Computed values

According to GGA-PBEsol, beta-elemental mercury has a lattice constant a of 3.793 Å, a cell parameter along the c axis of 3.323 Å, a D$_{calc}$ of 13.94 g/cm3, an average nearest-neighbour interatomic distance of 3.155 Å and a minimum interatomic distance of 3.155 Å. Measurements on it find a = 3.991 Å (β, tetragonal, 72 K) and a density of 14.77 g/cm³ (β, tetragonal, from X-ray lattice constants).
According to PW91, a 2D form of BN (boron nitride) [P$\bar{6}$m2] (4-layer-thick film) has a computed lowest direct band-gap energy E$_{dir}$ of 4.428 eV. Experimentally, BN (hexagonal (layered), P63/mmc) has a smallest direct gap of 6.42 eV (film, 300 K, photocurrent excitation spectroscopy).
According to RPBE, a vanadium-on-zirconium substitution (site 2 of 2) in HfZr$_{3}$O$_{8}$ [Pmm2] (1 in every 6 substituted) has a net spin magnetisation per cell of 1 μB and a largest local spin magnetic moment μ$_{spin}$ of 0.933 μB.
According to HSE06@PBE, a 2D form of SnPtS$_{4}$ [C2/m] (2-layer-thick film) has a computed E$_{gap}$ of 1.80 eV.